[r2SCAN] rhombohedral FeCr3O6 in R3: maximum on-site magnetic moment = 3.76 Bohr magnetons, magnetisation μ_0M = 0.48 T, E(lowest non-FM order) − E(FM) = -129 meV per magnetic atom
[r2SCAN] trigonal ScOs2C2 in P-3m1, NM calculation: E_form = -0.04 eV per atom
[r2SCAN] tetragonal Ce2AlGe2 in P4/mbm: calculated bandgap = 0.00 eV
[r2SCAN] cubic Y4FeGa12 in Im-3m: total magnetic moment per atom = 0.11 μ_B/atom
[r²SCAN+U+rVV10] orthorhombic dicalcium ferrite in Pmc2_1: total magnetic moment per atom = 0.00 μ_B/atom
[r²SCAN+D4] triclinic (SBrF2)(BF4) in P1: total magnetic moment per atom = 0.00 μ_B/atom
[HSE06] monoclinic lithium hexatitanate in C2/m: calculated bandgap = 4.63 eV [experimental value: band gap 3.52 eV (powder)]
[PBE] BaCuN in C2/c: calculated bandgap = 0.00 eV
[r²SCAN+rVV10] orthorhombic LiAuSe in Fddd: total magnetic moment per atom = 0.00 μ_B/atom
[r2SCAN] orthorhombic BaEr6Ir2Po2 in Imm2, element: F (remark: 4f levels left out): average binding energy per F atom in the voids = 6.05 eV, relative volume change on filling with fluorine = 3.6 %, ΔE vs. competing phases (F-filled host) = 121 meV/atom, mean fluorine binding energy in the F-filled host = 6.05 eV, abs(ΔV) per F atom added = 5.6 Å^3
[r2SCAN] NiAs-type palladium monotelluride: E_form = -0.35 eV per atom [experimental value: formation enthalpy -39 kJ/mol (298 K)]
[PBE] cubic ZrSb in Fm-3m: E_form = -0.56 eV per atom
[PBE] cubic Laves phase LaIr2: calculated bandgap = 0.00 eV [experimental value: band gap 0 eV (a metal, no gap)]
[r2SCAN] orthorhombic LiTaWO6 in Cmm2: density = 7.49 g cm⁻³, decomposition energy ΔE_d (compound minus competing phases) = 53 meV/atom, cohesive energy (E_coh) = 6.46 eV per atom
[PBE] hexagonal GdRh3Si2 in P6/mmm: E_form = -1.02 eV per atom
[r2SCAN] orthorhombic ScPtSi in Pnma: bulk modulus B = 161 GPa, modulus of rigidity (G) = 67 GPa, E-modulus = 177 GPa
[PBE0] Tl3ScF6 in P21/c: calculated bandgap = 5.89 eV
[HSE06] trigonal CaZr2CN2 in P-3m1: calculated bandgap = 0.00 eV
[r²SCAN+rVV10] Mn3CrTe4 in P63/mmc: maximum on-site magnetic moment = 4.37 Bohr magnetons, magnetisation μ_0M = 0.25 T, abs(P(E_F)) = 100 %, E(lowest non-FM order) − E(FM) = -100 meV per magnetic atom
[HSE06] trigonal Ag2BaS2 in P-3m1: calculated bandgap = 1.97 eV
[HSEsol] RbAu3Se2 in P-3m1: total magnetic moment per atom = 0.00 μ_B/atom
[r2SCAN] SiPN3 in C2/m: density = 4.00 g cm⁻³, decomposition energy ΔE_d (compound minus competing phases) = 103 meV/atom, cohesive energy (E_coh) = 5.20 eV per atom
[r²SCAN+rVV10] orthorhombic manganese oxyhydroxide in Pmn2_1: E_form = -1.75 eV per atom [experimental value: MnO(OH) (monoclinic, P21/c): formation enthalpy -577 kJ/mol (298 K)]
[r²SCAN+U] monoclinic NaNiF4 in C2: density = 3.52 g cm⁻³, decomposition energy ΔE_d (compound minus competing phases) = 29 meV/atom